DFT results

With PBE+D3(BJ), we obtain for WSTe (P-3m1) (-0.75% biaxial strain in the (0001) plane) (remark: without LO-TO splitting) a highest optical phonon frequency at Γ of 404 cm⁻¹.

Calculations on PdTeSe (P3m1) (-1.5% biaxial strain in the (0001) plane) with PBE+D3(BJ) (remark: doubtful) yield a Fermi velocity averaged over the Fermi surface of 5.997 10⁵ m/s.

With HSE06 hybrid DFT, we obtain for BaSrHfTiO6 (P4/nmm) a calculated bandgap of 3.15 eV.

With PBE+D3(BJ), we obtain for In3Se2S (Cm) (+3% biaxial strain in the (001) plane) (remark: doubtful: the gap is so narrow that the bands may be crossed or inverted) a calculated Eg (direct) of 0.107 eV.

With GGA-PBEsol, we obtain for KMgP (P4/nmm, tetragonal) (-1.5% biaxial strain in the (110) plane) an a-axis lattice constant of 4.402 Å, a c-axis length of 7.411 Å, a crystal density of 2.183 g/cc, a mean NN distance of 2.851 Å, a shortest Mg–X distance (X in the first shell) of 2.613 Å and a maximum first-shell bond length around magnesium of 2.613 Å. When unstrained KMgP (P4/nmm) is measured, a = 4.446, c = 7.544 Å.

Calculations on TiGeO₄ (Cmmm, orthorhombic) with GW (G0W0 from PBEsol) yield a calculated Eg (direct) of 2.809 eV.

Calculations on Lu₂Zr₂O₇ pyrochlore with GGA-PBEsol yield a volume of 12.6 Å^3/atom.

Calculations on YNbCoAu (Amm2) (at 3 GPa) with r2SCAN meta-GGA yield an a-axis lattice constant of 4.029 Å, a unit cell dimension b of 3.333 Å, a c-axis length of 10.91 Å, a crystal density of 9.922 g/cc, a mean NN distance of 2.641 Å and a shortest Co–X distance (X in the first shell) of 2.599 Å.

Calculations on ordered Sc₀.₈In₀.₂N (Immm, orthorhombic) (-1.2% uniaxial strain along [001]) with PBE0 yield a calculated Eg (direct) of 2.624 eV.

Calculations on sodium hydroxide (R3m, rhombohedral) (+0.75% shear strain between [0001] and [11-20]) with GGA-PBEsol yield a total energy per atom referenced to zero strain of 0.039 meV atom⁻¹ and a stress in shear of 0.183 GPa.

With GGA-PBEsol, we obtain for half-Heusler YNiBi an a-axis lattice constant of 6.395 Å, a crystal density of 9.058 g/cc and a mean NN distance of 2.769 Å. Experimentally, YNiBi (F-43m) has a = 6.412 Å (polycrystal).

Calculations on HfPd (Cmcm, orthorhombic) with r2SCAN meta-GGA (remark: without LO-TO splitting) yield a highest optical phonon frequency at Γ of 179 cm⁻¹.

With PET-OMat-S (machine-learned potential), we obtain for HfPt₂CoSi₄ (Pm, monoclinic) a GH of 29.79 GPa, a Young's modulus E in the Hill approximation of 83.81 GPa, a Poisson's ratio (Hill) of 0.407, a polycrystalline longitudinal sound velocity of 4.351 km/s, an isotropic aggregate VS of 1.725 km/s and a ΘD (elastic) of 234.2 K.

Calculations on rock-salt zirconium monocarbide with DFT-LDA yield an electronic density of states near the Fermi level (within about 0.2 eV) of 0.153 states/eV per atom and a Fermi velocity averaged over the Fermi surface of 5.606 10⁵ m/s.

Calculations on o-hafnium dioxide (Pca2₁, orthorhombic) with GGA-PBE yield a calculated Eg (direct) of 4.781 eV. As measured, HfO2 (monoclinic, P21/c) has a smallest direct gap of 5.61 eV (powder, 300 K, diffuse reflectance).

With GGA-PBE, we obtain for an ultrathin sheet of ordered ReSe₁.₅S₀.₅ (-1.5% biaxial strain in its plane) (remark: doubtful) an electron affinity of 3.76 eV.

Calculations on HfSiN₂O (Cc, monoclinic) with DFT-LDA yield a volume of 14.8 Å^3/atom.

Calculations on tantalum phosphide (P6̄m2, hexagonal) (+2.4% biaxial strain in the (0001) plane, other dimensions held) with r2SCAN meta-GGA (remark: without LO-TO splitting) yield a highest optical phonon frequency at Γ of 347 cm⁻¹. Experimentally, unstrained TaP (I41md) has a highest zone-centre phonon of 411 cm⁻¹ (single crystal, Raman at room temperature).

Calculations on ZrSi2N4 (Pm) (-1% uniaxial strain along [100]) with GFN1-xTB (tight binding) yield a total energy per atom referenced to zero strain of 0.258 meV atom⁻¹ and a uniaxial stress σ (positive in tension) of -0.705 GPa.

Calculations on TaMoC₂ (P4/mmm, tetragonal) (on the lattice of TaNbC2) with GGA-PBE yield an electronic density of states near the Fermi level (within about 0.2 eV) of 0.477 states/eV per atom and a Fermi velocity averaged over the Fermi surface of 6.707 10⁵ m/s.

With GGA-PBE, we obtain for In₃AsSb₂ (Imm2, orthorhombic) a volume of 34.1 Å^3/atom.

With GGA-PBE, we obtain for YMn₂Al₂ (Imma, orthorhombic) a volume of 16.6 Å^3/atom.

Calculations on LiPbBi (F4̄3m, cubic) with revPBE yield a volume of 34.8 Å^3/atom.

Calculations on Co3Pd (C2/m) (no spin) with GGA-PBEsol yield a volume of 11.1 Å^3/atom.

With DFT-LDA, we obtain for TaTe2 (P63/mmc) a volume of 25.2 Å^3/atom. When TaTe2 (C2/m) is measured, the volume is 26.32 Å³/atom (diffraction).

Calculations on ordered Sn₀.₅Si₀.₅O₂ (Cmmm, orthorhombic) (+1% biaxial strain in the (010) plane, other dimensions held) with rigid-ion Morse (force field) yield a lowest optical phonon frequency at Γ (imaginary shown as negative) of -238.1 cm⁻¹.

Calculations on CdZn₂O₃ (Cm, monoclinic) (+3% uniaxial strain along [100], other dimensions held) with PBE+D3 yield a total energy per atom referenced to zero strain of 5.805 meV atom⁻¹ and a uniaxial stress σ (positive in tension) of 4.491 GPa.

Calculations on GeSi3O8 (C2) (+0.8% uniaxial strain along [010]) with r2SCAN meta-GGA yield an a-axis lattice constant of 7.054 Å, a unit cell dimension b of 7.108 Å, a c-axis length of 6.930 Å, a crystal density of 2.723 g/cc, a mean NN distance of 1.626 Å and a shortest O–X distance (X in the first shell) of 1.611 Å.

With GGA-PBEsol, we obtain for NaLiAs₂Se₄ (Cm, monoclinic) a calculated Eg (direct) of 0.579 eV.

With PET-OMat-S (machine-learned potential), we obtain for K₂SeBr₃I₃ (R3m, rhombohedral) a lowest optical phonon frequency at Γ (imaginary shown as negative) of -30.59 cm⁻¹.

With PBE+D3(BJ), we obtain for SnPtS₄ (P3m1, trigonal) (-1.6% uniaxial strain along [11-20]) a total energy per atom referenced to zero strain of 2.355 meV atom⁻¹ and a uniaxial stress σ (positive in tension) of -2.273 GPa.

Calculations on A-type gadolinium(III) oxide with r²SCANh yield a maximum spin magnetic moment on a single atom of 6.779 μB.